First-principles data

## Li₃CeBi₂ (P3̄m1), (101̄0) in-plane biaxial strain of +1.5%
r2SCAN results
net magnetic moment μ: 0.17 μB/atom

## LaCoZn (P6̄m2), lattice fixed to that of LaIrZn
TM results
net magnetic moment μ: 0.19 μB/atom

## B2 MnPd (Pm3̄m), (110) in-plane biaxial strain of -2%
HISS results
remark: not the ground state
net magnetic moment μ: 2.40 μB/atom

## ReRhCoSi (F4̄3m)
r²SCAN+rVV10 results
net magnetic moment μ: 1.14 μB/atom

## Ni₂CuGa (I4̄m2), lattice fixed to that of Ni₂CuAl
r2SCAN results
net magnetic moment μ: 0.00 μB/atom

## Ti3Cu2Zn (P4/mmm), on the lattice of Sc3Cu2Zn
LAK results
net magnetic moment μ: 0.50 μB/atom

## CrMn₂Ga (Fm3̄m), (001) in-plane biaxial strain of -1.2%
PBEsol results
remark: doubtful
net magnetic moment μ: 0.26 μB/atom

## L10 CoPt (P4/mmm)
PBEsol results
net magnetic moment μ: 1.11 μB/atom
experiment: net moment 1.2 μB/atom

## CrCuTe₄ (P2/m), (100) in-plane biaxial strain of +3%
PBEsol results
net magnetic moment μ: 0.44 μB/atom

## ordered ScZr₀.₅Ti₀.₅In (P3̄m1)
PBEsol results
net magnetic moment μ: 0.35 μB/atom

## SrIrFeB2 (I-4m2)
AM05 results
net magnetic moment μ: 0.10 μB/atom

## CoPt3 (Pm-3m), +1.5% biaxial strain in the (001) plane
r²SCAN+rVV10 results
remark: doubtful: the run may have ended in a false, metastable or unconverged electronic or spin state
net magnetic moment μ: 0.85 μB/atom
experiment: unstrained Co0.25Pt0.75 (Pm-3m): saturation moment per atom 0.61 μB

## MnFe₂Pd₃ (P4/mmm)
LDA (VWN) results
remark: not the ground state
net magnetic moment μ: 1.76 μB/atom

## L12 Ni3Co (Pm-3m)
HSE06 results
net magnetic moment μ: 1.06 μB/atom
experiment: Ni3Co (Fm-3m): saturation moment per atom 0.9 μB (extrapolated to 0 K and infinite field, magnetic induction)

## NiPd5 (Cmmm)
LDA results
net magnetic moment μ: 0.35 μB/atom

## AgMnCdAlO₄ (I4̄)
mBEEF results
net magnetic moment μ: 0.62 μB/atom

## Rb₂MnI₅Br (I4mm)
PBEsol+SOC results
net magnetic moment μ: 0.35 μB/atom

## Fe2CoMn2Ni (P4mm)
PBEsol+SOC results
net magnetic moment μ: 2.34 μB/atom

## Li2MnSnSe4 (I-4), +1.5% biaxial strain in the (001) plane
RS-DDH results
net magnetic moment μ: 0.00 μB/atom

## Ba₂RuInO₆ (Fm3̄m)
HSE06 results
remark: not the ground state
net magnetic moment μ: 0.30 μB/atom

## RuCo₈ (I4/mmm)
PBEsol results
net magnetic moment μ: 1.40 μB/atom

## SrMnGe (P4/nmm), uniaxially strained by -1% along [001]
PBEsol results
net magnetic moment μ: 0.73 μB/atom

## ReFePt (P3m1)
LDA results
remark: not the ground state
net magnetic moment μ: 0.00 μB/atom

## Sc3MnPb2 (P-3m1)
PBEsol+SOC results
net magnetic moment μ: 0.36 μB/atom